Computed values

When CaMgF₄ (space group Pmn2₁, orthorhombic) is calculated with HSE06@PBE, the calculated energy gap is 8.6 eV.
When SrAl₂TiO₆ (space group I-42m, tetragonal) is calculated with mBJ, the me* is 1.78 m_e.
When full-Heusler VMn₂Si is calculated with PBEsol, the electronic DOS in a window of about ±0.2 eV centered on the Fermi energy is 0.715 states/eV per atom, the mean magnitude of the group velocity on the Fermi surface is 2.435 10⁵ m/s, the electron spin polarization in an energy window around EF is -34.05 % and the maximum site-projected spin moment is 0.518 μ_B.
We ran PBE+U on MnTeO₃F (space group P2₁/c, monoclinic) and found that its E_form is -2.0 eV/atom.
We ran revPBE on ordered Sr₀.₅Ba₀.₅RuO₃ (space group P4/mmm, tetragonal) and found that its magnetic moment per atom is 0.4 μB per atom.
When K₃Ca₂Cl₇ (space group I4/mmm, tetragonal) is calculated with LDA, the calculated energy gap is 4.5 eV.
In the lab, unstrained C (hexagonal graphite, P63/mmc) shows a highest zone-centre phonon of 1588 cm⁻¹ (infrared spectroscopy). We ran r2SCAN+rVV10 on graphite (C) (space group P63/mmc) (+0.5% biaxial strain in the (0001) plane) (remark: without LO-TO splitting) and found that its highest phonon wavenumber at q = 0 (without LO–TO splitting) is 1573 cm-1.
We ran SevenNet-l3i5 (machine-learned potential) on Pd₃Cu₃Sn₂ (space group Pmm2, orthorhombic) and found that its lowest optical phonon frequency at Γ (imaginary shown as negative) is 56.44 cm-1.
When TaInS₂ (space group P-6m2, hexagonal) (uniaxial [1-100] strain of +0.5%) is calculated with PET-OMAD-S (machine-learned potential), the E_strain is 0.198 meV atom⁻¹ and the uniaxial stress (tension positive) is 0.607 GPa.
We ran vdW-DF-cx on Mg3Cd3Zn2S8 (space group C2/m) (at 1.5 GPa) and found that its harmonic mean of the directional hole effective masses is 0.532 m_e.
We ran r2SCAN on InVO4 (space group I41/a) (on the lattice of YVO4) and found that its calculated energy gap is 1.9 eV.
Experiment gives MgSiO3 (α1) a formation enthalpy of -1548.9 kJ/mol (298 K). We ran PBE on MgSiO₃ (space group Imm2, orthorhombic) (input geometry with Cm symmetry) (remark: doubtful: it includes the strain energy of another functional's geometry) and found that its E_form is -2.5 eV/atom.